Simulation summary

| Formula | Space group | System | Functional | Remark | Atomic volume [A^3/atom] | experiment |
|---|---|---|---|---|---|---|
| B2NAs | P-6m2 | - | GFN1-xTB (tight binding) | doubtful: it relaxed to a cell whose proportions differ from the given one's by over 8% | 12.3 | - |
| hcp Cd | P63/mmc | 4.5 GPa | PET-OMAD-S (machine-learned potential) | doubtful: the cell's symmetry or starting geometry may have kept it from a lower structure | 19.3 | Cd (P63/mmc) at ambient pressure: volume = 21.59 Å³/atom (diffraction) |
| AlB3N2P2 | P3m1 | - | SevenNet-0 (machine-learned potential) | - | 9.9 | - |
| Ga5AlN6 | Cm | - | r²SCAN | - | 11.3 | - |
| PdAuSn2 | P-3m1 | +1% [0001] uniaxial strain | CHGNet 0.3.0 (machine-learned potential) | - | 22.1 | - |
| Pd6Si2Ge | P-6 | - | PET-OMat-S (machine-learned potential) | - | 14.7 | - |
| LuScTi2O7 | C2/m | - | r²SCAN | - | 13.7 | - |
| ordered InAs0.5P0.5 | P-4m2 | biaxially strained by -2.4% in the (001) plane | GFN1-xTB (tight binding) | - | 26.8 | - |
| NaBiO2 | P21/m | - | MACE-MPA-0 (machine-learned potential) | - | 19.8 | NaBiO2 (C2/c): volume = 15.60 Å³/atom (diffraction) |
| PtCu | Pm-3m | - | MACE-MPA-0 (machine-learned potential) | - | 13.8 | - |
| NiSi | Pmmn | 4 GPa | MACE-MPA-0 (machine-learned potential) | doubtful: it relaxed to a cell whose proportions differ from the given one's by over 8% | 11.3 | NiSi (Pnma) at ambient pressure: volume = 12.09 Å³/atom (diffraction) |
| AlWCo4 | F-43m | - | MACE-MPA-0 (machine-learned potential) | - | 11.6 | - |
| Mg2Co3Pd3C2 | P-4m2 | - | GGA-PBEsol | - | 12.1 | - |
| Ge2Ga2Te5 | P-3m1 | biaxially strained by +2.4% in the (0001) plane | r2SCAN+rVV10 | - | 27.5 | - |
| In3GaSb4 | Cm | - | PET-OMAD-S (machine-learned potential) | - | 33.0 | - |
| Sr2TaSnO6 | P4/mmm | at 1.5 GPa | MACE-MPA-0 (machine-learned potential) | - | 13.7 | - |